Calculated properties

Crystal; Space group; System; Functional; Remark; Result; measured
Hf4SSe6Te; Pm; +1.2% biaxial strain in the (001) plane; PBE+D3(BJ); -; "energy relative to the unstrained cell 2.735 meV/atom; mean in-plane stress, positive in tension 1.476 GPa"; -
cristobalite-type boron phosphate; I-4, no. 82; uniaxially strained by -0.5% along [100]; MACE-MPA-0 (machine-learned potential); -; volume 11.0 Å³/atom; unstrained BPO4 (I-4): volume 10.38 Å³/atom (diffraction)
ordered Zr0.75Ti0.25O2; C222, no. 21; -2.25% biaxial strain in (100), no Poisson relaxation; rigid-ion Morse (force field); -; "energy relative to the unstrained cell 18.27 meV/atom; mean in-plane stress, positive in tension -10.06 GPa"; -
CaF2; Pmc21; +1.12% shear strain between [100] and [010]; revPBE; -; "energy relative to the unstrained cell 0.010 meV/atom; shear stress 0.031 GPa"; -
Mg2HgIn2Pb intermetallic; Pm, no. 6; -2% isotropic strain within the (010) plane; DFT (PBEsol); -; "density of states within about 0.4 eV of the Fermi level 0.406 states/eV per atom; mean in-plane stress, positive in tension -1.417 GPa"; -
barium lead tin oxide (Ba2PbSnO6); P4/mmm, no. 123; +1% isotropic strain within the (001) plane; DFT (PBEsol); -; calculated band gap 0.00 eV; -
Cu2AlGaO4; P-3m1; -; SevenNet-l3i5+D3(BJ) (machine-learned potential); -; bulk modulus 170 GPa; -
cubic strontium titanate; Pm-3m, no. 221; P = 6 GPa; PET-MAD-S 1.6+D3(BJ) (machine-learned potential); -; volume 11.4 Å³/atom; SrTiO3 (Pm-3m) at ambient pressure: volume 11.91 Å³/atom (diffraction)
ordered Mg0.5Zn0.5Se; R3m, no. 160; -; DFT (PBEsol); -; mean electron mass 0.13 m_e; -
hafnium rhenium silicide (HfReSi); P-62m, no. 189; -; revTPSS; -; density of states within about 0.2 eV of the Fermi level 0.263 states/eV per atom; -
cubic thallium iodide; Pm-3m, no. 221; -; DFT (r2SCAN); -; mean electron mass 0.31 m_e; -
LaNaO2; R-3m; -; B3LYP; -; calculated band gap 3.67 eV; -
ordered PbSi1.5Ge1.5C; R3m, no. 160; -; SCAN; doubtful: it includes the strain energy of another functional's geometry; energy of formation 0.53 eV/atom; -
FeCo3PtNi3 intermetallic; P-4m2, no. 115; -; DFT (PBEsol); -; energy of formation -0.04 eV/atom; -
indium aluminum arsenide (InAl2As3); Imm2, no. 44; -; PBEsol+SOC; -; calculated smallest direct gap 0.946 eV; -
PtCu3Al8 intermetallic; C222, no. 21; +1.5% biaxial strain in (001), no Poisson relaxation; EAM (force field); -; "energy relative to the unstrained cell 3.485 meV/atom; mean in-plane stress, positive in tension 2.225 GPa"; -